Within DFT (r2SCAN), MgCdSn2O6 in Cm (-2% uniaxial strain along [100]) is found to have an average electron effective mass of 0.25 m_e.

Within DFT (LDA), tetragonal HgSeWO$_{6}$ in #113 is found to have a computed E$_{gap}$ of 2.18 eV.

Within revPBE, CsPbCl$_{2}$Br perovskite in #123 (remark: doubtful: it includes the strain energy of another functional's geometry) is found to have a ΔH$_{f}$ of -1.44 eV per atom.

Within DFT (LDA), monoclinic Fe$_{3}$CoS$_{2}$Se$_{2}$ in #6 is found to have a computed E$_{gap}$ of 0.00 eV.

Within DFT (LDA), trigonal Cd$_{6}$S$_{5}$Se in #156 is found to have a hole conductivity effective mass (directional harmonic mean) of 0.275 m_e.

Within DFT-PBEsol, monoclinic TiSiO$_{4}$ in #3 is found to have a ΔH$_{f}$ of -2.90 eV per atom.

Th2Zn17-type Th$_{2}$Co$_{17}$ (under uniaxial strain of -1.5% in the [11$\bar{2}$0] direction) was studied in DFT-PBEsol, where its mean atomic volume equals 12.3 Å³ per atom.

InGaN2 in P3m1 was studied in GFN1-xTB (tight binding), where its mean atomic volume equals 15.0 Å³ per atom.

monoclinic MnI$_{2}$ in #12 was studied in DFT (LDA), where its highest spin magnetic moment among all atomic sites equals 4.448 Bohr magnetons. When MnI2 (hexagonal, P-3m1) is measured, the ordered moment is 4.6 μB (for Mn, neutron diffraction).

Within DFT-PBEsol, trigonal HfMo$_{5}$CN$_{5}$ in #156 (-2.25% biaxial strain in (0001), no Poisson relaxation) is found to have a density of states within about 0.4 eV of the Fermi energy of 0.390 states/eV per atom.

Within DFT-PBE, orthorhombic TaTi$_{2}$VSi$_{4}$ in #47 (-3.6% isotropic strain within the (001) plane) is found to have a maximum first-shell bond length around silicon of 2.925 Å and a strain perpendicular to the (001) plane of 3.963 %.

orthorhombic Ga$_{2}$AlN$_{3}$ in #44 was studied in DFT-PBEsol, where its static ε$_{r}$ equals 9.7.

MoP4TaV2 in P-6m2 (biaxially strained by -1% in the (0001) plane) was studied in DFT-PBE, where its strain perpendicular to the (0001) plane equals 0.751 %.

Within DFT (LDA), cubic Ag$_{4}$In$_{7}$Sn in #215 is found to have a ΔH$_{f}$ of -0.02 eV per atom.

Within DFT-PBEsol, cubic SrHfO3 in Pm-3m (at 4 GPa) is found to have a mean atomic volume of 13.6 Å³ per atom.

Within DFT-PBE, orthorhombic InGa$_{3}$P$_{3}$Sb in #25 is found to have a maximum first-shell bond length around phosphorus of 2.584 Å.

HfSSe in P21/m (+1.6% uniaxial strain along [001]) was studied in DFT (LDA) (remark: without LO-TO splitting), where its highest-frequency Γ mode without LO–TO splitting equals 315 cm⁻¹.

Within DFT (r2SCAN), SnSi7 in Pm (+1.5% biaxial strain in the (100) plane) is found to have a computed E$_{gap}$ of 0.15 eV.

Ca4BiAs in I4mm (at 2 GPa) was studied in DFT-PBE, where its lowest zone-centre optic mode frequency (negative when imaginary) equals 70.49 cm⁻¹.

tetragonal Zr$_{3}$TiO$_{8}$ in #115 (under an applied pressure of 10 GPa) was studied in DFT (LDA), where its computed direct band gap equals 2.336 eV.

tetragonal Zn$_{2}$TeS in #123 was studied in MACE-MPA-0 (machine-learned potential), where its mean atomic volume equals 20.4 Å³ per atom.

cubic Pb$_{2}$SnZrO$_{6}$ in #225 was studied in WC, where its computed E$_{gap}$ equals 2.47 eV.

monoclinic TiIrSi$_{2}$ in #11 was studied in DFT-PBEsol, where its mean atomic volume equals 14.0 Å³ per atom.

Within DFT-PBEsol, tetragonal Ba$_{2}$AlTaO$_{6}$ in #123 (+1% isotropic strain within the (001) plane) (remark: doubtful) is found to have an average electronic part of the relative permittivity of 4.997.

Within hybrid DFT (HSE06), rock-salt PbSe in #225 is found to have a computed E$_{gap}$ of 0.65 eV. Experimentally, it has a band gap of 0.26 eV (295 K, optical absorption edge).

monoclinic Fe$_{2}$Co$_{2}$Pd$_{3}$Ni in #10 was studied in WC, where its net magnetization equals 1.41 μ_B/atom.

tetragonal Na$_{3}$VO$_{4}$ in #121 was studied in DFT (LDA) (remark: without LO-TO splitting), where its highest-frequency Γ mode without LO–TO splitting equals 840 cm⁻¹.

orthorhombic Ti$_{2}$NbVSi$_{8}$ in #21 (+6.75% shear deformation between [010] and [100]) was studied in DFT (r2SCAN), where its density of states within about 0.4 eV of the Fermi energy equals 0.295 states/eV per atom.

Within DFT (r2SCAN), TaNiGe2Si2 in F222 (remark: doubtful: it includes the strain energy of another functional's geometry) is found to have a ΔH$_{f}$ of 0.12 eV per atom.

Within PBE+D3(BJ), Na3Cl2F in I4/mmm is found to have an average electronic part of the relative permittivity of 2.339, a mean long-wavelength refractive index of 1.529 and a birefringence Δn (n$_{e}$ − n$_{o}$) of -0.020.

monoclinic Pb$_{2}$Zn$_{2}$STe$_{3}$ in #6 was studied in DFT-PBE, where its hole conductivity effective mass (directional harmonic mean) equals 0.396 m_e.

A two-dimensional crystal of BiSbSe$_{3}$ (both in-plane lattice constants changed by +2%) was studied in DFT-PBE, where its computed E$_{gap}$ equals 0.38 eV.